DFT results

formula; space group; system; method; remark; result; observed
PdAg; P3m1, no. 156; (11-20) in-plane biaxial strain of -2.4%; PBE; -; "cell length a 2.818 Å; c-axis lattice parameter 9.150 Å; mass per unit volume 11.01 g/cc; mean nearest-neighbour distance 2.784 Å; minimum first-shell distance around Pd 2.764 Å; d_max from Pd to its first coordination shell 2.936 Å"; -
CdZnSi4O10; Amm2; -; PBEsol; -; theoretical E_g (direct) 3.388 eV; -
antiperovskite ZnMn3C; -; -; PBE; -; formation enthalpy -0.07 eV atom⁻¹; -
lanthanum lutetium oxide (LaLuO3); P3m1, no. 156; -; r²SCAN; -; "cell length a 3.763 Å; c-axis lattice parameter 17.82 Å; mass per unit volume 8.246 g/cc; mean nearest-neighbour distance 2.315 Å"; -
alumotantite (aluminum orthotantalate); -; -; PBEsol; -; formation enthalpy -3.03 eV atom⁻¹; -
MoTiSi4; F222, no. 22; uniaxially strained by +2% along [100]; MACE-MPA-0 (machine-learned potential); -; "elastic strain energy 4.995 meV/atom; applied uniaxial stress (σ > 0 for tension) 5.699 GPa"; -
SnZn2GeO6; R3, no. 146; biaxially strained by +2% in the (0001) plane, cell otherwise fixed; PBE; -; "mean nearest-neighbour distance 1.991 Å; minimum first-shell distance around Zn 2.015 Å; d_max from Zn to its first coordination shell 2.314 Å"; -
La2MgS4; Fd-3m, no. 227; 1.5 GPa; HSE06@PBE; -; theoretical E_g 2.55 eV; -
ScY2InO6; R3; -; PBEsol; -; average electron effective mass 0.47 m_0; -
CoFeB2; Pmn2_1, no. 31; biaxially strained by +3% in the (001) plane, cell otherwise fixed; PBE; -; theoretical E_g 0.00 eV; -
Sn2MnZr; Pmm2, no. 25; non-spin-polarized; PBE; -; density of states within about 0.4 eV of the Fermi energy 1.024 states/eV per atom; -
SrZrCo4As4; C2/m; spins alternating (110) planes; PBE; -; theoretical E_g 0.00 eV; -
Cu2AgSn2; P3m1; -; SevenNet-l3i5 (machine-learned potential); -; "elastic tensor component C11 88.41 GPa; elastic tensor component C12 88.15 GPa; elastic tensor component C13 61.13 GPa; elastic tensor component C33 119.4 GPa; elastic tensor component C44 12.98 GPa"; -
orthorhombic magnesium silicon nitride; -; -; PBE+D3(BJ); -; V/N 10.7 A^3/atom; -
ZnMgAsCl; -; ultrathin sheet; HSE06; -; theoretical E_g (direct) 1.996 eV; -
Nb2C; P-3m1; +1% biaxial strain in the (0001) plane, other dimensions held; r²SCAN; -; lowest ω_opt(Γ) (< 0 if imaginary) 150.1 cm^-1; -
GeSc3SbS7; P3m1, no. 156; -; HSE06; -; theoretical E_g 1.75 eV; -
NiCoPt6Si8; Cm, no. 8; (001) in-plane biaxial strain of +1%; PBE; -; V/N 14.7 A^3/atom; -
SnSiO4; P2; +2% uniaxial strain along [010], other dimensions held; r²SCAN; -; "directionally averaged hole effective mass (harmonic mean) 4.681 m_0; elastic strain energy 0.350 meV/atom; applied uniaxial stress (σ > 0 for tension) 0.896 GPa"; -
Ta5Ti3C4; P3m1, no. 156; -; PET-MAD-S 1.6 (machine-learned potential); without LO-TO splitting; top zone-centre optical mode 653 cm^-1; -
Ni2FeMn; P4/mmm, no. 123; (001) in-plane biaxial strain of -2%; MACE-MPA-0 (machine-learned potential); -; "elastic strain energy 7.118 meV/atom; mean in-plane stress (negative in compression) -5.121 GPa"; -
Zn2HgCd3S6; P3m1, no. 156; -; Stillinger-Weber (force field); -; "elastic tensor component C44 31.55 GPa; ν (Hill average) 0.291; longitudinal wave speed c_L in a polycrystal 4.910 km s⁻¹; polycrystalline shear wave velocity 2.664 km s⁻¹; θ_D from elastic constants 310.9 K"; -
rubidium tin tribromide (RbSnBr3); Pm-3m, no. 221; 2 GPa; LDA; -; "cell length a 5.515 Å; mass per unit volume 4.395 g/cc; mean nearest-neighbour distance 2.986 Å; average Sn-site bond length (6 nearest neighbors) 2.757 Å"; -
γ-indium(II) selenide; R3m, no. 160; -; PBE+D3(BJ); doubtful: the gap is so narrow that the bands may be inverted; average electron effective mass 0.06 m_0; electron mass 0.08 m_e (gamma-rhombohedral, along c, quoted measured value from earlier work)
pyrophanite (manganese metatitanate); -; (0001) in-plane biaxial strain of -4.5%; HSE06; -; "theoretical E_g (direct) 2.777 eV; highest spin moment of any atom 4.440 Bohr magnetons"; unstrained MnTiO3 (trigonal, R-3): ordered moment 4.55 μB (for Mn, 4.2 K)
CuAu-type InGaP2; -; biaxially strained by +2.4% in the (001) plane, cell otherwise fixed; PBEsol; -; "elastic strain energy 12.37 meV/atom; mean in-plane stress (negative in compression) 3.568 GPa"; -
K5Sr2Bi3; I4/mmm; -; HSE06; -; theoretical E_g 0.47 eV; -
PdLi2I6; I4/mmm, no. 139; -; MACE-MPA-0 (machine-learned potential); doubtful: it relaxed to a cell whose proportions differ from the given one's by over 8%; lowest ω_opt(Γ) (< 0 if imaginary) -172.0 cm^-1; -
In4Sb3P; P-43m, no. 215; -; r²SCAN; -; formation enthalpy -0.24 eV atom⁻¹; -
Zr2CS MAX phase; P63/mmc; +2.4% biaxial strain in the (11-20) plane, other dimensions held; LDA; -; density of states within about 0.2 eV of the Fermi energy 0.209 states/eV per atom; -
NbP; P63/mmc; -; PBEsol; -; "mass per unit volume 6.631 g/cc; mean nearest-neighbour distance 2.523 Å; cell length a 3.273 Å; c-axis lattice parameter 6.690 Å; average P-site bond length (6 nearest neighbors) 2.523 Å"; NbP (tetragonal, I41md): density 6.5 g/cm³ (298 K)
Zn2SeTe; P3m1; -; PET-OMat-S (machine-learned potential); -; formation enthalpy -0.57 eV atom⁻¹; -